Computed values

* cubic SrTiO3 (Pm-3m), Ni substituting for Ti, 1 in 7: DFT (r2SCAN) calculated widest gap near the Fermi level 1.287 eV, calculated gap between filled and empty levels 1.287 eV; vs lab value: undoped SrTiO3 (Pm-3m): band gap 3.2 eV (powder, photoelectrochemical photocurrent spectrum)
* SbI3Cl8 (P-1), Se substituting for I (next to 2 I), 16.7% Se: r2SCAN+D4 net spin moment of the cell 1 μB, largest spin moment on one atom 0.196 μB
* Fe (Fm-3m), (001) surface, 13.6 Å film: DFT (PBEsol) (remark: doubtful) density of states within about 0.2 eV of the Fermi level 1.198 states/eV per atom, spin polarisation near the Fermi level -16.21 %, largest spin moment on one atom 2.569 μB
* Y3AlO6 (Cm), (010) surface, 6.9 Å film: revPBE electron affinity 1.11 eV
* Cd3ZnS2Te2 (Cmm2): DFT (PBEsol) hole mass (harmonic mean over directions) 0.177 m_e, shear modulus (Hill average) 17.38 GPa, Young's modulus (Hill average) 46.95 GPa, highest zone-centre vibration of the computed cell 258.8 cm⁻¹, Poisson's ratio (Hill average) 0.350, longitudinal speed of sound in a polycrystal 3.726 km/s
* FeB-type HfSi (Pnma), (100) surface, 17.1 Å film: rVV10 work function 3.23 eV
* (100)-oriented AgInBi surface (Imm2), 4.8 Å film: DFT (r2SCAN) work function 3.98 eV
* SnGe5N8 (Pm): PET-OMat-S+D3(BJ) (machine-learned potential) volume 13.1 Å³/atom
* Ga2NP (R3m), C_{P}, 1 in 7: DFT (PBEsol) substitution energy 1.14 eV
* BiSbTe3 (Pmc2_1): PBE+D3(BJ) lattice constant a 4.275 Å, lattice constant b 12.13 Å, lattice constant c 12.53 Å
* SnGe9 (R3m), Ga substituting for Sn, 1 in 4: DFT (PBEsol) lattice constant a 4.050 Å, lattice constant c 49.98 Å, mean distance from the doped site to its 4 nearest neighbours 2.429 Å, change in volume per atom -1.465 %
* MoVS2Se2 (P3m1): DFT (PBE) density of states within about 0.4 eV of the Fermi level 0.284 states/eV per atom, spin polarisation near the Fermi level -23.77 %, largest spin moment on one atom 0.766 μB
* Co3V2Si4 (P-3m1): PET-OMat-S (machine-learned potential) shear modulus (Hill average) 59.14 GPa, Young's modulus (Hill average) 157.8 GPa, elastic constant C11 242.0 GPa, elastic constant C12 93.58 GPa, elastic constant C13 134.5 GPa, elastic constant C33 218.5 GPa
* SrPbHf2O6 (I-42m): MACE-MPA-0 (machine-learned potential) volume 14.1 Å³/atom
* In2AlN3 (Cm): HSE06@PBE calculated band gap 1.58 eV
* YAlO3 (Imma): DFT (r2SCAN) lattice constant a 5.202 Å, lattice constant b 7.412 Å, lattice constant c 5.243 Å
* HfTiN2 (P3m1), O_{N} (site 4 of 6), 5.56% O: DFT (PBE) density of states within about 0.4 eV of the Fermi level 0.366 states/eV per atom
* (10-10)-oriented Sc2YN3 surface (P-3m1), 8.5 Å film: DFT (PBEsol) work function 3.66 eV
* (10-10)-oriented wurtzite InP surface, 7.1 Å film: RPBE+D3 calculated band gap 1.34 eV; vs lab value: InP (P63mc): band gap 1.42 eV (nanostructure, 300 K, photoluminescence)
* ScGe2SbTe5 (P3m1), Bi_{Sc}, 1 in 4: DFT (PBE) calculated widest gap near the Fermi level 0.496 eV, calculated gap between filled and empty levels 0.496 eV
* wurtzite CuCl (P63mc), (11-20) surface, 3.8 Å film: PBE+D3(BJ) ionization energy 4.83 eV
* PbSe (Cmcm), ultrathin sheet, 1 layer: DFT (LDA) cleavage energy 0.48 J/m2
* (110)-oriented monoclinic CoGe surface (C2/m), 10.7 Å film: RPBE (remark: doubtful: it includes the strain energy of another functional's geometry) surface energy 1.35 J/m2
* GeSiO4 (P21), (001) surface, 14.0 Å film: RPBE electron affinity 5.14 eV